PBEsol run on Ni4MgMnSn2 (space group P4/mmm) finished: magnetization M = 0.5 μB/atom
LDA run on MnFePt (space group #156) finished: volume per atom = 12 A^3/atom
LAK run on Pb3ZrTi2O9 (space group #6), neutral Zr-on-Ti antisite (ZrTi) (5-fold site), 30-atom supercell, referenced to the pure elements (remark: doubtful: it includes the strain energy of another functional's geometry) finished: formation enthalpy = -0.6 eV
PBE run on LaYNb2O8 (space group C2), Re substituting for Nb (site 2 of 2), 1 in 4 finished: net spin magnetization integrated over the cell = 2 μB, maximum local spin moment = 1.538 μB
LDA run on NbWCN (space group #156), (11-20) facet, film thickness 7.3 Å finished: density of states within about 0.2 eV of the Fermi energy = 0.571 states/eV per atom
r2SCAN run on Ge2SSe (space group Pmc21), sheet, 1 layer finished: ionization potential (IP) = 4.9 eV [experiment: Ge2SSe (alloy, Pnma): ionisation energy = 5.6 eV (XPS)]
PBE run on WRuIr2O8 (space group #65), neutral O vacancy defect (VO) (next to 2 Ir and 1 Ru), 24-atom supercell, referenced to the pure elements finished: formation enthalpy = 3.4 eV
LDA run on PdSe2 (space group #205), (010) facet, film thickness 12.5 Å finished: density of states within about 0.2 eV of the Fermi energy = 0.463 states/eV per atom
LDA run on TaNbC2 (space group #187), neutral Nb-on-Ta antisite (NbTa), periodic cell with 32 atoms finished: density of states within about 0.4 eV of the Fermi energy = 0.385 states/eV per atom
LDA run on ZrS (space group P4/nmm), (001) surface, 5.4 Å film finished: electron work function = 3.4 eV
r2SCAN run on Sn2Ge2Te3Se (space group Cm) finished: hole conductivity effective mass (directional harmonic mean) = 0.254 mₑ
PBEsol run on SrPbNb2O6 (space group #225) finished: density of states within about 0.4 eV of the Fermi energy = 0.292 states/eV per atom, Hill shear modulus = 59.11 GPa, aggregate Young's modulus Y (VRH) = 160.9 GPa, maximum zone-centre vibrational frequency of the computational cell = 754.3 cm^-1, Poisson's ratio (Voigt–Reuss–Hill average) = 0.361, v_L (polycrystal) = 6.091 km/s